First-principles data

With DFT-PBEsol, we obtain for AlNbO4 (Imm2) (under biaxial strain of +2% in the (001) plane) a volume of 17 Å³/atom.
Calculations on ordered InSe0.875S0.125 (P3m1) ([11-20]–[0001] shear strain: +1.5%) with PBE+D3(BJ) yield a hole mass (harmonic mean over directions) of 0.110 m_e, an energy relative to the unstrained cell of 0.211 meV/atom and a shear stress of 0.156 GPa.
With DFT-PBE, we obtain for wurtzite ZnSe (P63mc) (+3% biaxial strain in the (0001) plane, other dimensions held) a theoretical smallest direct gap of 0.980 eV. In experiments on unstrained ZnSe (wurtzite, P63mc), the band gap is 2.8 eV (300 K, direct).
With DFT (LDA), we obtain for CuO (P4_2/mmc) a volume of 10 Å³/atom. In experiments on CuO (C2/c), the volume is 10.13 Å³/atom (diffraction).